Simulation summary

| Crystal | Symmetry | Method | Bulk modulus B [GPa] | experiment |
|---|---|---|---|---|
| Na2V3O7 | P-31c | r²SCAN+U | 54 | - |
| Zr2Se3 | C2/m | r²SCAN+rVV10 | 74 | - |
| Na2CrO2 | P-3m1 | DFT (r2SCAN) | 66 | - |
| FeMnSi2 | P21 | DFT (r2SCAN) | 199 | - |
| Nb2Cu3O8 | P-1 | r²SCAN+U | 121 | - |
| LiIn2GeAs | R3m | r²SCAN+rVV10 | 55 | - |
| Ti5VGe12 | F222 | DFT (r2SCAN) | 126 | - |
| TcTaSi | Ima2 | DFT (r2SCAN) | 255 | - |
| Si11As4 | F-43m | DFT (r2SCAN) | 79 | - |
| Au2CuO4 | P21/c | r²SCAN+U | 100 | - |
| TaZrB4 | Immm | DFT (r2SCAN) | 279 | - |
| ordered HfGe0.5Si0.5Te | P-4m2 | DFT (r2SCAN) | 41 | - |
| Re4W3Al4NaO27 | P21 | DFT (r2SCAN) | 141 | - |
| Bi2O5Te | Cm | DFT (r2SCAN) | 57 | - |
| In4Ba5Sb6 | Pmmn | r²SCAN+rVV10 | 35 | - |
| Al3Ti4N7 | P3m1 | DFT (r2SCAN) | 242 | - |
| RuMoB4 | Pmmn | DFT (r2SCAN) | 303 | - |
| Co2KSb2 | I4/mmm | DFT (r2SCAN) | 28 | - |
| NbV3O20P4 | Pm | r²SCAN+U | 57 | - |
| Sc3Cu2AgS6 | P31m | DFT (r2SCAN) | 84 | - |
| Ag2Mg2FeP3O12 | C2/c | r²SCAN+U | 128 | - |
| Ga2SiPo | I-42d | r²SCAN+rVV10 | 56 | - |
| Fe9AsTe7 | P4mm | DFT (r2SCAN) | 23 | - |
| V2W3O14 | P2/c | r²SCAN+U | 106 | - |
| YTaRu4Ge2 | P4/mmm | DFT (r2SCAN) | 211 | - |
| ordered Ge0.75Si0.25O2 | P3221 | DFT (r2SCAN) | 43 | - |
| ordered Zr0.5Ti0.5O2 | C2 | DFT (r2SCAN) | 160 | Zr0.5Ti0.5O2 (columbite-type (alpha-PbO2), disordered cations, Pbcn): bulk modulus 144 GPa (ceramic, 300 K, high-pressure x-ray diffraction) |
| Ga12Mg17 | I-43m | DFT (r2SCAN) | 51 | - |
| TiTl2O3 | Pnma | r²SCAN+rVV10 | 34 | - |
| AlSiCN | P3m1 | r²SCAN+rVV10 | 219 | - |
| SnGeO4 | Cmmm | r²SCAN+rVV10 | 236 | - |
| Ga3Mg6Li | P63mc | DFT (PBEsol) | 43 | - |